First-principles data

MoTa2Se4 (C2/m)
functional: PET-OMat-S (machine-learned potential)
volume: 20 Å^3/atom

SmSI (R-3m)
functional: rev-vdW-DF2
volume: 32 Å^3/atom
lab value: volume 32.42 Å³/atom (diffraction)

Sn$_2$TeO$_6$ (P-31m)
functional: rev-vdW-DF2
volume: 14 Å^3/atom

MgZnSe2 (Aem2)
functional: PET-MAD-S 1.6 (machine-learned potential)
volume: 24 Å^3/atom

PdAs2O6 (P-31m), -1% biaxial strain in the (10-10) plane
functional: DFT-r2SCAN
volume: 10 Å^3/atom

Y2CoNi4Si3 (P-4m2), -2% uniaxial strain along [100]
functional: PET-OMat-S (machine-learned potential)
volume: 15 Å^3/atom

Mn$_4$N (Pm-3m)
functional: DFT (LDA)
volume: 10 Å^3/atom
lab value: volume 11.57 Å³/atom (diffraction)

Rb$_4$KNaLi$_2$Te$_4$ (I-42m)
functional: WC
volume: 36 Å^3/atom

Ca$_2$Rh$_3$Pt (R-3m)
functional: DFT-PBEsol
volume: 17 Å^3/atom

C$_4$H$_{12}$Sb$_{10}$S$_8$ (P-1), 2 GPa
functional: r2SCAN+D3(BJ)
volume: 18 Å^3/atom

Na$_3$TaSe$_4$ (I-42m)
functional: DFT-r2SCAN
volume: 32 Å^3/atom

Ti$_3$Au$_2$In (P4/mmm)
functional: DFT-HSE06
remark: doubtful
volume: 18 Å^3/atom

Sn$_3$HfSSe$_7$ (Cm)
functional: rVV10
volume: 27 Å^3/atom

RbMg$_4$Bi$_3$ (P4/mmm)
functional: DFT (LDA)
volume: 31 Å^3/atom

MgScTi$_4$Co$_6$ (I4/mmm), 15 GPa
functional: DFT-PBEsol
volume: 12 Å^3/atom

Ag2SbGaSe4 (Ama2)
functional: DFT-r2SCAN
volume: 28 Å^3/atom

FeSbSe (P21/c), -2.4% biaxial strain in the (001) plane
functional: DFT-PBEsol
volume: 17 Å^3/atom

Mg$_2$PSb$_3$ (Cmc2$_1$)
functional: DFT-PBEsol
volume: 31 Å^3/atom

Mn$_5$Pb$_2$Al (I4/mmm)
functional: DFT-HSE06
remark: doubtful: it relaxed to a cell whose proportions differ from the given one's by over 8%
volume: 20 Å^3/atom

AgF2H (R-3m)
functional: SevenNet-0 (machine-learned potential)
volume: 14 Å^3/atom

Pb$_3$GeSe$_4$ (Pm), chemically ordered, Pm
functional: r2SCAN+rVV10
volume: 30 Å^3/atom

HfTiFe3Sb2 (Cm), R3m order
functional: DFT-PBEsol
volume: 15 Å^3/atom

NiIn$_2$SnO$_6$ (R3)
functional: SevenNet-l3i5 (machine-learned potential)
volume: 12 Å^3/atom

HNiTe$_2$ (Pmn2$_1$)
functional: r2SCAN+rVV10
remark: doubtful: two programs disagree under rev-vdW-DF2
volume: 21 Å^3/atom

Li$_6$Cu$_2$In (Immm)
functional: SevenNet-l3i5 (machine-learned potential)
volume: 15 Å^3/atom

LiLuCl$_4$ (I4$_1$/a)
functional: DFT-PBEsol
volume: 21 Å^3/atom

coesite (SiO$_2$), (100) biaxial strain, ε = -1%
functional: non-SCC DFTB (tight binding)
volume: 11 Å^3/atom
lab value: unstrained SiO2 (C2/c): volume 11.45 Å³/atom (diffraction)

Zr$_4$VMo$_5$Ir$_2$ (Amm2)
functional: MACE-MPA-0 (machine-learned potential)
volume: 18 Å^3/atom

In2BSbAs2 (Imm2), -1% uniaxial strain along [100]
functional: DFT-PBEsol
volume: 24 Å^3/atom

HfZrFe$_7$ (Cm)
functional: MACE-MPA-0 (machine-learned potential)
volume: 14 Å^3/atom

YCu$_2$Sb (P6$_3$/mmc)
functional: DFT-r2SCAN
volume: 19 Å^3/atom

Co$_3$CuAl$_2$ (P3m1)
functional: DFT-PBEsol
volume: 12 Å^3/atom